DFT results

WS (space group I41md), on the lattice of NbS / HSE06 hybrid DFT / frequency of the lowest Γ-point optical mode (negative values denote imaginary frequencies) -48.64 1/cm
GaIn3S3Te (space group Pm), +1% biaxial strain in the (001) plane / DFT (PBEsol) (remark: without LO-TO splitting) / ω_max(Γ) 324 1/cm
Ag3TaSSe3 (space group R3m), -0.75% biaxial strain in the (0001) plane / HSE06 hybrid DFT / computed minimum direct band gap 3.026 eV
BaF6Te (space group C2/m) / DFT (PBEsol) / Voigt–Reuss–Hill shear modulus 11.50 GPa / aggregate Young's modulus Y (VRH) 27.82 GPa / polycrystalline Poisson's ratio ν (Hill average) 0.210 / polycrystalline longitudinal elastic wave velocity v_l 3.151 km/s / S-wave velocity of the polycrystalline material 1.910 km/s
RaCaSe2 (space group R-3m) / r²SCAN+SOC / average volume per atom 32.6 Å3/atom
ordered Ge0.5Si0.5C (space group P-6m2), +0.5% uniaxial strain along [1-100] / r²SCAN+D3(BJ) (remark: without LO-TO splitting) / ω_max(Γ) 933 1/cm
YPdZnGa2 (space group I-4m2) / DFT (PBEsol) / DOS near E_F (about ±0.2 eV) 0.542 states/eV per atom / Voigt–Reuss–Hill shear modulus 31.94 GPa / aggregate Young's modulus Y (VRH) 86.94 GPa / elastic constant C11 123.6 GPa / elastic constant C12 85.61 GPa / elastic constant C13 94.16 GPa
MnSnZn (space group P4/nmm), on the lattice of MgMnSn / PET-OMat-S (machine-learned potential) / frequency of the lowest Γ-point optical mode (negative values denote imaginary frequencies) 65.76 1/cm
Cu3YZn2 (space group Cmmm) / DFT (PBEsol) / average volume per atom 15.0 Å3/atom
D022 VNi3 (space group I4/mmm), +1.5% biaxial strain in the (001) plane / TM / DOS near E_F (about ±0.2 eV) 0.641 states/eV per atom / average v_F 2.740 10⁵ m/s / E_strained − E_unstrained 4.824 meV/atom / average in-plane stress (tensile positive) 4.746 GPa
Ge2TaTi2V (space group P-4m2) / DFT (PBEsol) / DOS near E_F (about ±0.2 eV) 0.554 states/eV per atom
Al3Co4Si (space group P4/mmm) / PET-OMat-S (machine-learned potential) / average volume per atom 11.4 Å3/atom
CuNi2Sn (space group P4/mmm) / PBEsol+DMFT / highest long-lived on-site d-electron moment in the paramagnetic (PM) phase 0.064 μB / instantaneous d-shell moment (maximum over sites) 0.964 μB / ratio of the quasiparticle effective mass to the band mass 1.319
PtS (space group P42/m), -1.5% biaxial strain in the (001) plane / HISS+SOC / average volume per atom 16.7 Å3/atom [experimental value: unstrained PtS (P42/mmc): volume 18.36 Å³/atom (diffraction)]
Al2N2Ti3V (space group P3m1) / PET-MAD-S 1.6 (machine-learned potential) / Voigt–Reuss–Hill shear modulus 115.7 GPa / aggregate Young's modulus Y (VRH) 272.0 GPa / elastic constant C11 262.9 GPa / elastic constant C12 39.17 GPa / elastic constant C13 91.25 GPa / elastic constant C33 307.1 GPa
BaHfP2 (space group R-3m) / DFT (PBEsol) / DOS near E_F (about ±0.2 eV) 0.190 states/eV per atom / average v_F 5.628 10⁵ m/s
RuTi2W (space group Fm-3m) / r²SCAN+rVV10 / DOS near E_F (about ±0.2 eV) 0.918 states/eV per atom / average v_F 4.907 10⁵ m/s
CaFH3K2 (space group Immm) / PBEsol+D4 / S-wave velocity of the polycrystalline material 3.092 km/s / elastic Debye temperature θ_D 384.3 K
In3GaAsP3 (space group R3m) / DFT (PBEsol) / heat of formation -0.22 eV per atom
Cs3KPb4O6 (space group R3) / MACE-MPA-0 (machine-learned potential) / average volume per atom 27.2 Å3/atom
Cl2GaI3Na4 (space group Cm) / r2SCAN meta-GGA / average ε_∞ 3.420 / static refractive index n(0) averaged over directions 1.849
PdTe2Se3 (space group Pm) / DFT (PBEsol) / bulk modulus B_0 47 GPa
Al5Ni (space group C2/m) / DFT-LDA / DOS near E_F (about ±0.2 eV) 0.384 states/eV per atom
In2Ti3Zn (space group P4/mmm) / r2SCAN meta-GGA / DOS near E_F (about ±0.4 eV) 0.860 states/eV per atom / largest normal-mode wavenumber at the simulation cell's Brillouin-zone center 271.3 1/cm
HfN3NbTi (space group I4mm) / HSE06 hybrid DFT / elastic constant C33 555.1 GPa / elastic constant C44 107.9 GPa / polycrystalline Poisson's ratio ν (Hill average) 0.264 / polycrystalline longitudinal elastic wave velocity v_l 7.394 km/s / S-wave velocity of the polycrystalline material 4.189 km/s / elastic Debye temperature θ_D 630.9 K
AlSb (aluminum antimonide) (space group F-43m) / DFT (PBEsol) / directionally averaged lattice thermal conductivity κ_L at 300 K 42.26 W m-1 K-1 / directionally averaged lattice thermal conductivity at 300 K without isotope scattering 43.21 W m-1 K-1 [experimental value: thermal conductivity 0.6 W/(cm K) (298 K, lattice part)]
Sn2Pb3Si3 (space group Cmm2), -1% biaxial strain in the (001) plane / r2SCAN meta-GGA (remark: without LO-TO splitting) / ω_max(Γ) 376 1/cm
NbTiVW (space group F-43m) / MACE-MPA-0 (machine-learned potential) (remark: without LO-TO splitting) / ω_max(Γ) 250 1/cm
stannite Ag2CoS4Sn, -0.8% biaxial strain in the (100) plane / HISS / maximum site-projected spin moment 2.644 μB / E_strained − E_unstrained 0.485 meV/atom / average in-plane stress (tensile positive) -0.428 GPa
AgCa2In (space group P4/mmm) / DFT (PBEsol) / DOS near E_F (about ±0.2 eV) 0.651 states/eV per atom / Voigt–Reuss–Hill shear modulus 19.52 GPa / aggregate Young's modulus Y (VRH) 50.48 GPa / elastic constant C11 79.35 GPa / elastic constant C12 8.77 GPa / elastic constant C13 32.66 GPa
AsCuK2 (space group Cmcm) / B1WC / average volume per atom 27.2 Å3/atom
SrTa2O6 (strontium metatantalate) (space group C2/m) / r2SCAN meta-GGA / heat of formation -3.24 eV per atom